Computed values

* hcp Hf (P63/mmc): revTPSS G (polycrystalline average) 59.3 GPa, effective isotropic Young modulus Y 152 GPa, effective isotropic Poisson ratio 0.281, second-order elastic constant C11 195 GPa, second-order elastic constant C12 75.6 GPa, second-order elastic constant C13 72.2 GPa [expt.: shear modulus 55.8 GPa (single crystal, Hill average of measured single-crystal constants), Young's modulus 137 GPa (alpha, hcp, 293 K), Poisson's ratio 0.26 (hcp), C11 181.1 GPa (α, hcp, single crystal, 298 K, adiabatic), C12 77.2 GPa (α, hcp, single crystal, 298 K, adiabatic), C13 66.1 GPa (single crystal, 300 K)]
* tetragonal zircon BVO (I41/amd): HSE06, corrected for spin-orbit coupling heat of formation -1.87 eV/atom
* antifluorite lithium sulfide: DFT (PBE) volume per atom 15.5 Å^3/atom [expt.: volume 15.62 Å³/atom (diffraction)]
* ErPdBi (F-43m): DFT (PBE) bulk elastic modulus 81 GPa
* cubic cesium lead chloride (Pm-3m): DFT (r2SCAN) unit cell dimension a 5.674 Å [expt.: a = 5.605 Å (perovskite, high-temperature form, above 47 C)]
* dwornikite (NiSO4·H2O): DFT (PBEsol) calculated minimum direct band gap 1.48 eV
* Fe7C3 (Pnma): BLYP bulk elastic modulus 199 GPa [expt.: Fe7C3 (phase not stated): bulk modulus 201 GPa (ferromagnetic, K' fixed at 4, powder X-ray diffraction)]
* Heusler Ru2MnGa: optB88-vdW spin moment of manganese 2.56 μ_B
* BaCuSeF (P4/nmm): MS2 unit cell dimension a 4.196 Å, cell length c 9.123 Å [expt.: a = 4.239, c = 9.122 Å]
* hexagonal copper monosulfide: r²SCAN+D3 magnetic moment per atom 0.00 μ_B/atom
* Cr5Si3 (I4/mcm): RPBE volume per atom 12.0 Å^3/atom [expt.: volume 12.18 Å³/atom (diffraction)]
* cubic Laves phase lanthanum dialuminide (Fd-3m): optB86b-vdW G (polycrystalline average) 46.5 GPa, effective isotropic Young modulus Y 114 GPa, effective isotropic Poisson ratio 0.228, second-order elastic constant C11 144 GPa, second-order elastic constant C12 33.5 GPa, second-order elastic constant C13 33.5 GPa [expt.: C11 144 GPa]
* η-TiNi3: r²SCAN0 second-order elastic constant C33 410 GPa, second-order elastic constant C44 99.3 GPa, second-order elastic constant C66 120 GPa
* hexagonal lanthanum bromide, structure from r2SCAN with the rVV10 vdW correction: an optimally tuned hybrid with spin-orbit coupling calculated VBM–CBM gap 5.64 eV [expt.: band gap 5.9 eV]
* D023 ZrAl3 (I4/mmm): BEEF-vdW heat of formation -0.49 eV/atom [expt.: formation enthalpy -196 kJ/mol (Knudsen effusion)]
* C12A7 (I-4): PBEsol, harmonic, on the crystal relaxed again in that (remark: without LO-TO splitting) highest-frequency Γ mode without LO–TO splitting 911 cm^-1